Within revPBE+D3, tremolite (Ca₂Mg₅Si₈O₂₄H₂) (remark: of the electrons alone, at long wavelengths) is found to have a refractive index of 1.66 and a birefringence of 0.0363. When it is measured, the refractive index is 1.61 (tremolite, at 589 nm) and the size of the birefringence is 0.026 (tremolite, at 589 nm). monoclinic bismuth manganese trioxide in C2/c, no. 15 was studied in PBE+U (remark: of the electrons alone, at long wavelengths), where its refractive index equals 3.16 and its birefringence equals 0.269. rock-salt RbCl in Fm-3m was studied in HSE06+D3 (remark: of the electrons alone, at long wavelengths), where its refractive index equals 1.51 and its birefringence equals 0.000. In experiments on it, the refractive index is 1.494 (at 589 nm). Within HSE06+D3, natisite-type TiLi₂GeO₅ (remark: of the electrons alone, at long wavelengths) is found to have a refractive index of 1.83 and a birefringence of 0.0474. Within HSEsol, NaClO₃ (sodium chlorate) in P2₁3, no. 198 (remark: of the electrons alone, at long wavelengths) is found to have a refractive index of 1.50 and a birefringence of 0.000. Measurements on NaClO3 (P213) find a refractive index of 1.5151 (G0_3, at 589 nm). Within HSE06, paraelectric antimony sulfide iodide (remark: of the electrons alone, at long wavelengths) is found to have a refractive index of 2.70 and a birefringence of 0.997. As measured, SbSI (phase not stated) has a refractive index of 3.63 (single crystal, at 633 nm, middle principal value). wurtzite GaN in P63mc (on the r2SCAN structure) was studied in r2SCAN with independent particles and G0W0's gap, at long wavelengths, where its refractive index equals 2.19 and its birefringence equals 0.0247. As measured, it has a refractive index of 2.33 (hexagonal, at 1240 nm, at 1 eV). Within r2SCAN, LiAl(PO4)(OH) in P-1 (remark: of the electrons alone, at long wavelengths) is found to have a refractive index of 1.62 and a birefringence of 0.0287. In experiments on LiAl(PO4)(OH) (P-1), the refractive index is 1.623 (montebrasite, at 589 nm, middle principal value). Within PBE+D3, eulytite-type BGO (remark: of the electrons alone, at long wavelengths) is found to have a refractive index of 2.16 and a birefringence of 0.000. As measured, it has a refractive index of 2.15 (mean index). Within revPBE, CaNb2O6 in Pbcn (remark: of the electrons alone, at long wavelengths) is found to have a refractive index of 2.13 and a birefringence of 0.158. In the lab, it shows a refractive index of 2.1 (along b, immersion in S-Se melts). Within r2SCAN with independent particles and HSE06's gap, at 589 nm, inverse perovskite barium lithium fluoride (on the r2SCAN structure) is found to have a refractive index of 1.57 and a birefringence of 0.000. Measurements on it find a refractive index of 1.64 (at 193 nm). spinel CoCr2O4 in Fd-3m was studied in HSE06+D3 (remark: D3 may have made this false; of the electrons alone, at long wavelengths), where its refractive index equals 2.17 and its birefringence equals 0.000.